Calculated properties

CdPbSeTe (R3m), neutral cadmium-site vacancy, 28-atom cell
functional: r2SCAN
calculated widest gap near the Fermi level: 0.668 eV
calculated gap between filled and empty levels: 0.000 eV

AuKS (Cmcm)
functional: r2SCAN
lattice constant a: 6.318 Å
lattice constant b: 7.849 Å
lattice constant c: 6.674 Å
observed: a = 6.304, b = 7.85, c = 6.52 Å (diffraction, on the paper's own axes)

LiCaN (Pnma), (010) surface, 5.4 Å film
functional: PBEsol
electron affinity: 2.71 eV

Ga5P2AsSb2 (Cm), neutral arsenic-on-antimony antisite (site 1 of 2), 30-atom cell, from the pure elements
functional: PBE
remark: doubtful: it includes the strain energy of another functional's geometry
formation energy: -0.75 eV